Simulation summary

According to r2SCAN meta-GGA, B2 AgBr has an E_form of -0.28 eV atom⁻¹. As measured, AgBr (Fm-3m) has a formation enthalpy of -99.5 kJ/mol (298 K). According to GW (G₀W₀@r2SCAN), ordered Mg0.25Cd0.75Se [P-43m] (start: r²SCAN) has a theoretical E_g of 2.31 eV. According to isotropic Eliashberg theory in PBEsol, ZrAu2Zn [P4/mmm] has an isotropic Migdal–Eliashberg critical temperature of 0.8 K. According to r2SCAN+rVV10, BiMgO(BO3) [Pnma] has a volume per atom of 12.2 Å³/atom. According to r2SCAN+rVV10, HI [P42/n] has a volume per atom of 28.3 Å³/atom. In experiments on HI (C2/c), the volume is 28.91 Å³/atom (diffraction). At the r2SCAN+rVV10 level, LaAu3 [P63/mmc] shows a calculated density of 13.67 g/cm3, a cohesive energy per atom of 4.63 eV atom⁻¹ and an electronic DOS g(E_F) of 0.39 per eV per atom. At the HSE06 hybrid DFT level, BiTaO4 [Pnna] shows a static dielectric constant ε_0 of 49.3. In the lab, BiTaO4 (phase not stated) shows a static permittivity of 43.5 (ceramic, at microwave frequency). According to r2SCAN meta-GGA, CaGa2Ge2O8 [P-1] has an electron DOS mass of 0.36 m_e, an electron effective mass in the lightest direction of 0.34 m_e, an electron effective mass in the heaviest direction of 0.39 m_e, a vertical energy gap from the conduction band edge to the next band up of 3.37 eV, a hole density-of-states effective mass of 12.37 m_e and an effective hole mass m_h* along the direction of smallest mass of 3.23 m_e. According to a learned potential, at 300 K with vibrations, on a structure that the potential relaxed and DFT didn't, foordite SnNb2O6 has a V(300 K) from an ML potential including phonons of 12.86 Å³/atom. In the lab, it shows a volume of 12.87 Å³/atom (diffraction). At the DFT (PBEsol) level, MgPd5As [P4/mmm] shows a fully quasi-harmonic average linear thermal expansivity at 300 K using the PBEsol functional of 11.8 ×10⁻⁶ K⁻¹ and a PBEsol thermal expansion mode cancellation ratio −α_neg/α_pos at 300 K of 1 %. At the r2SCAN+rVV10 level, Hg(NH2)Cl [Pmma] shows a calculated density of 5.60 g/cm3, a formation energy with respect to competing phases of 124 meV atom⁻¹ and a cohesive energy per atom of 2.76 eV atom⁻¹. In the lab, Hg(NH2)Cl (phase not stated) shows a density of 5.38 g/cm³ (298 K). At the r2SCAN+rVV10 level, K4Te3 [R-3m] shows a static dielectric constant ε_0 of 8.3. According to r2SCAN meta-GGA, LuZnGaO4 [P2/m] has an E_form of -2.58 eV atom⁻¹. At the r2SCAN meta-GGA level, ThGeSe [I4/mmm] shows an E_form of -1.45 eV atom⁻¹. At the PBE+D3 level, Cd3SCl4 [P3m1] shows an E_form of -1.04 eV atom⁻¹. According to a calculation of effective masses (r2SCAN on HSE06's structure, without spin-orbit coupling), CdGa2SiN4 [I-42m] has an average effective mass of holes with the r²SCAN functional of 1.29 m_e, an electron DOS mass of 0.23 m_e, an electron effective mass in the lightest direction of 0.23 m_e, an electron effective mass in the heaviest direction of 0.24 m_e, a vertical energy gap from the conduction band edge to the next band up of 1.43 eV and a hole density-of-states effective mass of 3.13 m_e.